Computed values

luzonite-type In$_{0.25}$Ga$_{0.75}$As
functional: GFN1-xTB (tight binding)
remark: without LO-TO splitting
highest-frequency Γ mode without LO–TO splitting: 229 1/cm

B1 indium mononitride, under biaxial strain of -0.8% in the (110) plane
functional: rSCAN
computed band-gap energy: 0.50 eV
experimental value: unstrained InN (P63mc): band gap = 0.7 eV (photoluminescence)

Ba2CaWO6 (I4/m)
functional: PBEsol
C$_{44}$: 29.85 GPa
polycrystalline Poisson's ratio ν (Hill average): 0.321
longitudinal wave velocity of the polycrystalline aggregate: 5.302 km/s
v$_t$ (polycrystal): 2.720 km/s
Debye temperature from elastic wave velocities: 371.1 K

BaB$_2$PbO$_6$ (R$\bar{3}$), +3% (10$\bar{1}$0) biaxial strain, out-of-plane dimension fixed
functional: r²SCAN
lowest ω$_{opt}$(Γ) (< 0 if imaginary): 70.47 1/cm
mean electronic dielectric constant ε$_∞$: 3.638
direction-averaged n(0): 1.907

barium monoferrite (BaFe$_2$S$_4$)
functional: HSE03
computed smallest direct gap: 2.507 eV
largest local spin magnetic moment μ$_{spin}$: 3.663 μB

laitakarite (Bi$_4$Se$_2$S)
functional: LDA
bulk elastic modulus: 48 GPa

hafnium titanium niobium germanide Hf$_2$TiNbGe$_2$ (P$\bar{4}$m2)
functional: r²SCAN
density ρ: 9.941 g/cc
average distance from each atom to its closest neighbor: 2.733 Å
cell parameter a: 3.797 Å
c-axis lattice parameter: 7.449 Å
mean distance between the hafnium site and the 5 closest atoms: 2.787 Å

Mg$_2$Zn$_3$CdSe$_2$Te$_4$ (C2)
functional: PET-OMat-S (machine-learned potential)
bulk elastic modulus: 41 GPa

SrAsH (P2$_1$/m), under biaxial strain of -1.6% in the (010) plane
functional: PBEsol
energy relative to the unstrained structure: 2.586 meV/atom
mean in-plane stress σ$_∥$ (positive = tensile): -1.196 GPa

CuAgBr$_2$Cl$_2$ (C2)
functional: rVV10
remark: not the ground state
N(E) within ~0.4 eV of E$_F$: 0.566 states/eV per atom
spin polarisation near the Fermi level: 5.48 %
frequency of the highest optical mode at Γ in the computed cell: 276.9 1/cm
largest local spin magnetic moment μ$_{spin}$: 0.460 μB
enthalpy of mixing ΔH$_{mix}$ from the P2/m end members AgBrCl and CuBrCl: -3.112 meV/atom

Rb$_4$IBr$_3$F$_4$ (Amm2)
functional: PBEsol
E$_f$: -1.89 eV per atom

barium indium selenide BaIn$_2$Se$_4$ (I422)
functional: HSE06
density ρ: 5.071 g/cc
average distance from each atom to its closest neighbor: 2.726 Å
cell parameter a: 8.146 Å
c-axis lattice parameter: 6.740 Å
mean Se–neighbor distance (2 nearest neighbors): 2.604 Å

TiNb$_2$Al$_2$ intermetallic (P4/mbm)
functional: HSE06
computed band-gap energy: 0.00 eV

CuBC4N4 (P-43m)
functional: r²SCAN
cell parameter a: 5.386 Å
density ρ: 1.897 g/cc
average distance from each atom to its closest neighbor: 1.273 Å
shortest bond length from B to its first coordination sphere: 1.583 Å
longest B–X distance (X = first-shell neighbor): 1.583 Å
experimental value: a = 5.431 Å (X-ray diffraction), density = 1.849 g/cm³ (from X-ray cell)

WIrTiAl (F-43m)
functional: HISS
computed band-gap energy: 0.00 eV

TiNbAl$_2$ intermetallic (P4/mmm)
functional: r2SCAN+rVV10
N(E) within ~0.2 eV of E$_F$: 0.558 states/eV per atom
Fermi-surface average of v$_F$: 5.041 10⁵ m/s
intraband plasma frequency ω$_p$ (isotropic average): 5.255 eV
Drude ħω_p (ab-plane component): 5.089 eV
c-axis Drude plasma frequency: 5.572 eV
ρ$_{0λ}$ averaged over transport directions: 10.54 10⁻¹⁶ Ω m²

calcium chloride iodide (C2/m)
functional: vdW-DF3-opt1
atomic volume: 33.1 Å³ per atom

Na$_2$ScO$_6$I (R$\bar{3}$)
functional: PBEsol
E$_f$: -1.79 eV per atom

CaPt$_2$Sn intermetallic (P4/mmm)
functional: LDA
E$_f$: -0.69 eV per atom

RuPt$_3$ intermetallic (Pmmm)
functional: HSE06
N(E) within ~0.2 eV of E$_F$: 0.883 states/eV per atom
Fermi-surface average of v$_F$: 4.431 10⁵ m/s

barium gold oxide BaAu$_2$O$_4$ (I4$_1$/a), under uniaxial strain of -1.2% in the [001] direction
functional: r²SCAN
total (electronic + ionic) dielectric constant: 10.1

In$_4$HgSeTe$_2$ (P2/m), at a pressure of 4 GPa
functional: PET-MAD-S 1.6 (machine-learned potential)
lowest ω$_{opt}$(Γ) (< 0 if imaginary): 35.72 1/cm

BeGa$_2$SiN$_4$ (I$\bar{4}$2m)
functional: LDA
atomic volume: 9.8 Å³ per atom

Rb$_2$VCl$_3$F (Immm), under uniaxial strain of +0.8% in the [001] direction
functional: LDA
remark: not the ground state
magnetic moment per atom: 0.43 μ_B/atom